nickel gallium fluoride (NiGaF6) [R-3, No. 148], Cd(Ga) defect, 1-in-4 replacement by DFT (PBEsol) → DOS within ~0.4 eV of EF 0.261 states/eV per atom, DOS spin polarization near EF 59.88 %, total spin moment ms of the cell 3 μ_B, highest spin magnetic moment among all atomic sites 0.761 μ_B
AgHgPS4 [Pc, No. 7], P(Hg)^{0} defect, relative to the pure elements, supercell of 28 atoms by PBEsol+D3 (remark: doubtful: it includes the strain energy of another functional's geometry) → formation enthalpy 2.29 eV
Ag-Zn compound Ag4Zn5 [I4/mmm, No. 139], (100) surface plane, film thickness 12.4 Å by OFR2 (remark: doubtful: it includes the strain energy of another functional's geometry) → surface energy σ 1.09 J/m2
Ca-Rh-Bi compound CaRhBi2 [P4/nmm, No. 129], Mg(Bi) defect (8-fold site), 1-in-16 replacement by DFT (r2SCAN) → lattice parameter along the a axis 4.539 Å, c lattice constant 9.922 Å, average of the 8 shortest interatomic distances from the doping site 3.318 Å, volume change per atom -1.091 %
IrCo, (010) film, about 8 Å thick ({0001} on the underlying hexagonal axes) by DFT (PBEsol) → net magnetic moment μ 0.74 μB/atom
niobium tungsten telluride (NbWTe4) [P-3m1, No. 164] by r2SCAN+rVV10 → lattice parameter along the a axis 3.611 Å, c lattice constant 28.17 Å
Bi2KNa2Rb3 [P3m1, trigonal], neutral K on the Rb site (next to 4 Bi, 3 Na and 4 Rb), 32-atom cell, from the pure elements by optB88-vdW (remark: doubtful: it includes the strain energy of another functional's geometry) → formation enthalpy -0.05 eV
calcium gold nitride (Ca2AuN) [Cmcm, No. 63] by DFT (LDA) (remark: doubtful: it includes the strain energy of another functional's geometry) → formation enthalpy -0.98 eV atom⁻¹
Nb3V2C2N3 [P3m1, No. 156] by hybrid DFT (HSE06) → DOS within ~0.4 eV of EF 0.393 states/eV per atom
PdNi3 [R-3m], (11-20) surface, 6.4 Å film by DFT (LDA) (remark: doubtful: it includes the strain energy of another functional's geometry) → surface energy σ 2.77 J/m2
cubic Ba2CaWO6 by hybrid DFT (HSE06) → theoretical bandgap 4.32 eV [measured: Ba2CaWO6 (I4/m): band gap = 3.6 eV (powder, diffuse reflectance)]
iron fluoride (FeF3) [I41/amd, No. 141], Mn(Fe) defect, 1-in-8 replacement by DFT (r2SCAN) → total spin moment ms of the cell 1 μ_B, highest spin magnetic moment among all atomic sites 4.155 μ_B
Ru-Ir-Zn compound Ru2Ir3Zn [P4/mmm, No. 123] by r2SCAN+SOC → DOS within ~0.2 eV of EF 0.682 states/eV per atom
Ti-Ru compound Ti4Ru [R-3m, No. 166], (10-10) surface plane, film thickness 7.7 Å by hybrid DFT (HSE06) → theoretical bandgap 0.00 eV
In3AlAs2Sb2 [C2, No. 5], Si(Al) defect, 1-in-5 replacement by DFT (r2SCAN) (remark: doubtful) → energy of substitution 1.42 eV
Pr2Fe2O3Se2 [I4/mmm, No. 139] by HSEsol → highest spin magnetic moment among all atomic sites 3.282 μ_B